Simulation summary

crystal  symmetry  system  functional  remark  result  experiment
B-Nb₂O₅  C2/c, No. 15  -  PBEsol  -  a-axis length 12.79 Å; length of lattice vector b 4.887 Å; unit-cell edge length c 5.552 Å  a = 12.73 Å (crystal structure determination, on the paper's own axes)
HfSnTe₄  Imma, No. 74  -  r2SCAN  -  a-axis length 7.965 Å; length of lattice vector b 8.336 Å; unit-cell edge length c 12.08 Å  -
BaCaGa₄P₄ (112̄0)  P3̄m1, No. 164  thickness t = 7.9 Å  r2SCAN  doubtful: it includes the strain energy of another functional's geometry  surface energy 0.8 J m-2  -
NbSeSBr₂  P1̄, No. 2  -  LDA  doubtful  CBM effective mass 1.83 m_0  -
spinel ZnGa2O4  Fd-3m  neutral Zn vacancy, 28-atom cell  PBEsol+D3  -  net spin magnetisation per cell 1.997 Bohr magnetons; maximum local spin moment 0.265 Bohr magnetons  -
CaF2  Pmc21  (010) surface, 12.5 Å film  PET-MAD-S 1.6 (machine-learned potential)  -  surface energy 0.8 J m-2  CaF2 (Fm-3m): surface energy = 0.45 J/m² (298 K)
In₂GaAs₃ (112̄0)  P3m1, No. 156  thickness t = 8.4 Å  HSE06  -  theoretical minimum vertical band gap 1.636 eV  -
FeI₂  -  atomically thin sheet, with +0.5% equibiaxial strain applied in the sheet plane  PBEsol  not the ground state  E_vac − E_F 5.0 eV  -
CsSnI₂Cl  P4/mmm, No. 123  -  PBEsol  -  Debye temperature from elastic constants 139.9 K  -
purple plague (AuAl₂)  Fm3̄m, No. 225  (110) surface, thickness t = 10.7 Å  PBE  -  surface energy 1.1 J m-2  -
Mo2ReS5Se  Cm  -  PET-OMat-S (machine-learned potential)  doubtful: it includes the strain energy of another functional's geometry  formation energy from the elements -0.7 eV atom⁻¹  -
ScBi₃O₄Se₂  Amm2, No. 38  -  PBE  -  hole effective mass (harmonic mean over directions) 0.650 m_0; Γ-point frequency of the computational cell's topmost phonon branch 543.9 cm⁻¹  -
ordered In₀.₅Ga₀.₅Te (112̄0)  R3̄m, No. 166  thickness t = 6.3 Å  PBE  -  surface energy 0.3 J m-2  -
MgV2O6  C2/m  (110) surface, 9.8 Å film  PBEsol  -  surface energy 0.6 J m-2  -
Sn₂S₂SeTe  P3m1, No. 156  Te-site Sb (SbTe), site fraction 1/4  LDA  doubtful: it includes the strain energy of another functional's geometry  substitution energy 0.1 eV  -
BN  Fmm2, No. 42  atomically thin sheet, 4-layer  HSE03  -  theoretical minimum vertical band gap 5.190 eV  BN (hexagonal (h-BN), P63/mmc): smallest direct gap = 6.45 eV (film, doped, 300 K, photocurrent excitation spectroscopy)
ordered SnS₁.₅Se₀.₅  P3m1, No. 156  neutral Se vacancy (VSe), 24-atom supercell  PBE+D3(BJ)  -  average displacement of first-nearest-neighbor atoms away from the defect site -0.001 Å; largest displacement of a host atom 0.622 Å  -
ordered In₀.₅Ga₀.₅Se  C2/m, No. 12  -  PET-OMat-S+D3(BJ) (machine-learned potential)  -  compression modulus 25 GPa  -
Nb₅Se₄  I4/m, No. 87  neutral Nb vacancy (VNb) (12-fold site), Nb-rich environment, 27 atoms per supercell  LAK  doubtful: it includes the strain energy of another functional's geometry  formation energy E_f 1.2 eV  -
ordered Ca₀.₅Sr₀.₅F₂  R3̄m, No. 166  neutral F interstitial (Fᵢ), 24-atom supercell  SCAN  -  net spin magnetisation per cell 1 Bohr magnetons; maximum local spin moment 0.572 Bohr magnetons  -
LaIrGe₃ (100)  I4mm, No. 107  thickness t = 6.7 Å  revPBE  -  E_vac − E_F 3.8 eV  -
GaSb-I (110)  -  thickness t = 8.8 Å  PBE+D3(BJ)  -  IP 4.5 eV  ionisation energy = 4.76 eV (single crystal, (110) face, photoelectric threshold)
Mg2SnZn3S3Se3  P31m  (10-10) surface, 12.1 Å film  PBE  -  electron affinity (EA) 3.5 eV  -
WSiC2  P63mc  (11-20) surface, 4.7 Å film  r2SCAN  doubtful: it includes the strain energy of another functional's geometry  surface energy 2.1 J m-2  -